Simulation summary

Task: estimate the r2SCAN+rVV10 result for a P_O center (site 2 of 4) in monoclinic Bi2SrO4 [C2/m] (site fraction 1/16).
Answer: calculated widest gap near the Fermi level 1.099 eV and calculated gap between filled and empty levels 0.781 eV

Task: estimate the HSE result for a Si_Ga center (site 2 of 2) in tetragonal Ga3BP4 [P-4m2] (site fraction 1/12).
Answer: calculated widest gap near the Fermi level 1.409 eV and calculated gap between filled and empty levels 0.000 eV

Q: What does HSE give for a Te_S center in triclinic SnRbSe2S [P-1] (doped with 25% tellurium)?
A: The calculated widest gap near the Fermi level is 2.009 eV and the calculated gap between filled and empty levels is 2.009 eV.

Task: estimate the HSE result for a Pb_In center in tetragonal SnIn2MgAs4 [I-42m] (site fraction 1/10).
Answer: calculated widest gap near the Fermi level 0.588 eV and calculated gap between filled and empty levels 0.000 eV

Task: estimate the AM05 result for a Te_Sb center (next to 4 Al) in orthorhombic Al3In2As3Sb2 [Imm2] (site fraction 1/10).
Answer: calculated widest gap near the Fermi level 0.253 eV and calculated gap between filled and empty levels 0.000 eV

Q: What does M05 give for tetragonal AlInLi2Se4 [I-42m]?
A: The calculated widest gap near the Fermi level is 3.676 eV and the calculated gap between filled and empty levels is 3.676 eV.

Task: estimate the HSE result for Zn substituting for In (site 2 of 4) in In7P5As2 [I-4m2] (1 in 14) (remark: doubtful).
Answer: calculated widest gap near the Fermi level 0.883 eV

Experiment gives In0.75Ga0.25P (P63mc) a band gap of 1.6 eV (nanostructure, 10 K, photoluminescence assigned to band-to-band emission).
Task: estimate the HSE result for a S_P center (site 3 of 4) in monoclinic GaIn3P4 [Pm] (site fraction 1/16).
Answer: calculated widest gap near the Fermi level 1.431 eV and calculated gap between filled and empty levels 0.000 eV

Task: estimate the r2SCAN+D3(BJ) result for monoclinic PNO [Cc].
Answer: calculated widest gap near the Fermi level 5.782 eV and calculated gap between filled and empty levels 5.782 eV

Task: estimate the HSE result for triclinic Sn3ZrSe8 [P-1].
Answer: calculated widest gap near the Fermi level 0.344 eV and calculated gap between filled and empty levels 0.344 eV

Task: estimate the GW (G₀W₀@HSE06) result for I substituting for S (site 1 of 4) in SeS2 [P1] (6.25% I).
Answer: calculated widest gap near the Fermi level 2.289 eV and calculated gap between filled and empty levels 2.289 eV

Task: estimate the GGA-PBEsol result for orthorhombic Zn5Hg2Se7 [Imm2].
Answer: calculated widest gap near the Fermi level 0.385 eV and calculated gap between filled and empty levels 0.385 eV

Q: What does HSE give for triclinic La2SrP2N6 [P-1]?
A: The calculated widest gap near the Fermi level is 3.413 eV and the calculated gap between filled and empty levels is 3.413 eV.

Q: What does DD-RSH-CAM give for rhombohedral Lu4Sr3O9 [R3]?
A: The calculated widest gap near the Fermi level is 6.563 eV and the calculated gap between filled and empty levels is 6.563 eV.

Task: estimate the rMS-RPBEl result for tetragonal HgMgSi2P4 [I-4].
Answer: calculated widest gap near the Fermi level 1.787 eV and calculated gap between filled and empty levels 1.787 eV

In experiments on undoped ZnS (2H, P63mc), the band gap is 3.91 eV (2 K, gap at Gamma).
Q: What does r²SCAN give for a Cr_Zn center in wurtzite ZnS [P6_3mc] (doped with 25% chromium)?
A: The calculated widest gap near the Fermi level is 0.229 eV and the calculated gap between filled and empty levels is 0.000 eV.

Q: What does DD-r2SCANH+SOC give for a Zn_Mg^{0} center (4-fold site) in orthorhombic Sn2ZnMg3O8 [Imm2] (28-atom supercell)?
A: The calculated widest gap near the Fermi level is 5.630 eV and the calculated gap between filled and empty levels is 5.630 eV.

Experiment gives undoped HfO2 (phase not stated) a band gap of 5.5 eV (approximate).
Task: estimate the HSE result for a Mg_Hf center in orthorhombic HfO2 [Pca2_1] (site fraction 1/8).
Answer: calculated widest gap near the Fermi level 4.109 eV, calculated gap between filled and empty levels 1.395 eV, net spin moment of the cell 2 μB and largest spin moment on one atom 0.662 μB

Task: estimate the DSH result for monoclinic PdSO4 [C2/c].
Answer: calculated widest gap near the Fermi level 5.466 eV and calculated gap between filled and empty levels 5.466 eV

Task: estimate the HISS result for an As_Ga^{0} center (site 3 of 3) in rhombohedral Al4Ga3P2As5 [R3m] (56-atom supercell).
Answer: calculated widest gap near the Fermi level 0.444 eV and calculated gap between filled and empty levels 0.444 eV

Task: estimate the TASK result for ZnTiF6 [P-31c].
Answer: calculated widest gap near the Fermi level 4.933 eV and calculated gap between filled and empty levels 4.933 eV

Task: estimate the WC result for a V_Te^{0} center (next to 5 Pb and 1 Sr) in orthorhombic Pb3SrTe4 [Cmmm] (32-atom supercell).
Answer: calculated widest gap near the Fermi level 0.458 eV and calculated gap between filled and empty levels 0.458 eV

Q: What does HSE give for a V_As^{0} center in monoclinic AgCsSiAs2 [C2/m] (30-atom supercell)?
A: The calculated widest gap near the Fermi level is 0.732 eV and the calculated gap between filled and empty levels is 0.000 eV.

Q: What does r²SCAN give for a Zn_Cu center in tetragonal InCuSiTe4 [I-4] (site fraction 1/5)?
A: The calculated widest gap near the Fermi level is 1.153 eV and the calculated gap between filled and empty levels is 0.000 eV.